Simulation summary

DFT (PBE) predicts that Mn$_2$AlO$_4$ (space group Imma, No. 74) (+0.5% biaxial strain in the (001) plane) (remark: doubtful) has a density of states within about 0.4 eV of the Fermi level of 0.351 states/eV per atom.
HSE06@PBE predicts that a two-dimensional (2D) nanosheet of In$_6$TeS$_2$Se$_3$ (+1.2% biaxial strain in its plane) (remark: doubtful) has an electron affinity of 4.35 eV.
SevenNet-0 (machine-learned potential) predicts that ordered AlSb$_{0.75}$As$_{0.25}$ (space group P$\bar{4}$3m, No. 215) (remark: without LO-TO splitting) has a highest zone-center phonon frequency of 315 cm⁻¹.
PET-OMAD-S (machine-learned potential) predicts that Ge (space group Ia-3) has a bulk modulus of 60 GPa. In the lab, Ge (Fd-3m) shows a bulk modulus of 74 GPa (ultrasonic transit times to 6 GPa).
r2SCAN meta-GGA gives Ga$_2$AlN$_3$ (space group P6$_3$mc, No. 186) a hole mass (harmonic mean over directions) of 0.618 m_e.
PET-MAD-S 1.6 (machine-learned potential) predicts that Na$_2$LiTe$_3$ (space group Cmcm, No. 63) has a lowest optical phonon at the zone centre (negative if imaginary) of -55.00 cm⁻¹.
GW (G₀W₀@PBE) gives antifluorite Li2S (space group Fm-3m) a calculated smallest direct gap of 6.132 eV.
DFT-LDA predicts that a two-dimensional (2D) nanosheet of Sc$_2$SeTe$_2$ has a calculated smallest direct gap of 0.973 eV.
PET-MAD-S 1.6 (machine-learned potential) predicts that K$_6$NbVSe$_8$ (space group R3, No. 146) (remark: without LO-TO splitting) has a highest zone-center phonon frequency of 381 cm⁻¹.
PBEsol+D3 predicts that cubic CsSnBr$_3$ (space group Pm$\bar{3}$m, No. 221) has a volume of 37.2 Å³ per atom.
r2SCAN meta-GGA predicts that rock-salt CdS has a bulk modulus of 83 GPa. As measured, CdS (P63mc) has a bulk modulus of 62 GPa.
DFT (PBEsol) gives AlB2-type VB$_2$ (space group P6/mmm, No. 191) a density of states within about 0.2 eV of the Fermi level of 0.392 states/eV per atom and a mean Fermi velocity of 5.067 10⁵ m/s.